Computed values

r²SCAN run on YPO4 (space group P6422) finished: magnetic moment per atom = 0.00 μB/atom
PBE run on BiCuOTe (space group P4/nmm), compare: mixture finished: equilibrium volume V_0 (GGA-PBE) = 20.05 Å3/atom, energy of formation calculated with the PBE functional = -0.542 eV atom⁻¹
r²SCAN run on cubic La3Cu3As4 (space group I-43d, no. 220) finished: calculated density = 7.16 g cm⁻³, crystal binding energy relative to isolated atoms = 4.53 eV atom⁻¹
r²SCAN run on tetragonal ThNi2Si2 (space group I4/mmm, no. 139) finished: magnetic moment per atom = 0.00 μB/atom
r²SCAN run on rhombohedral TlLaBr6 (space group R3, no. 146) finished: computed band gap E_g = 2.11 eV
r²SCAN run on tetragonal BaIr2Ge2 (space group I4/mmm, no. 139) finished: formation energy from the elements = -0.70 eV atom⁻¹
r2SCAN+U run on triclinic TiVClF5 (space group P1, no. 1) finished: magnetic moment per atom = 0.38 μB/atom
r2SCAN+D4 run on monoclinic LiCd2Te2F13 (space group C2, no. 5) finished: volume per atom = 14.5 Å3/atom
PBE run on orthorhombic K2CuAs (space group Cmcm, no. 63) finished: computed lowest direct bandgap = 1.13 eV
r²SCAN run on orthorhombic K2CuNbSe4 (space group Fddd, no. 70), species: Se, start: crystal (remark: the crystal is unstable) finished: energy cost of selenium loss to the elemental solid = 0.90 eV per Se atom
r²SCAN run on orthorhombic ScOsC2 (space group Cmcm, no. 63) finished: computed band gap E_g = 0.00 eV
PBEsol run on hexagonal Sc2Co (space group P6222, no. 180) finished: calculated density = 4.64 g cm⁻³, total DOS at the Fermi energy = 1.43 per eV per atom
r2SCAN+rVV10 run on monoclinic Cs4PtO4 (space group C2/m, no. 12) finished: magnetic moment per atom = 0.00 μB/atom
r²SCAN run on tetragonal YMn2O4 (space group I41/a, no. 88) finished: volume per atom = 11.1 Å3/atom
PBE run on monoclinic silver telluride (space group P21/c, no. 14) finished: formation energy from the elements = -0.04 eV atom⁻¹ [measured: formation enthalpy -37.22 kJ/mol (tabulated standard enthalpy of formation)]
r2SCAN+rVV10 run on trigonal Cs4Zn7Te5O24 (space group P312, no. 149) finished: volume per atom = 17.1 Å3/atom
spin-polarised G0W0@HSE06 run on orthorhombic FeSnO2F2 (space group Pmn21, no. 31), start: HSE06 finished: E(lowest unoccupied d) − E_CBM (G₀W₀/HSE06) = 3.21 eV
r²SCAN run on hexagonal NiPtAs (space group P-62m, no. 189) finished: magnetic moment per atom = 0.00 μB/atom
r2SCAN linear response run on monoclinic CsTi2ICl4 (space group C2/m, no. 12) finished: linear-response magnon bandwidth W = 119 meV, Weiss temperature from linear-response exchange parameters = -259 K, spin-wave velocity v_sw from linear-response theory = 51.4 km/s
r²SCAN run on hexagonal CaAuGe (space group P-6m2, no. 187) finished: magnetic moment per atom = 0.00 μB/atom
r2SCAN+rVV10 run on tetragonal Li2ZnS2 (space group P-4m2, no. 115) finished: volume per atom = 16.7 Å3/atom
r²SCAN run on orthorhombic FeSc3O6 (space group Amm2, no. 38) finished: magnetic moment per atom = 0.00 μB/atom
PBE run on Nb2AsN (space group P63/mmc) finished: B_0 = 202 GPa
the RPA on the volume (on PBEsol's orbitals) run on tetragonal lithium boron nitride (space group P42/mnm, no. 136) finished: RPA equilibrium volume = 9.32 Å3/atom [measured: volume 9.45 Å³/atom (diffraction)]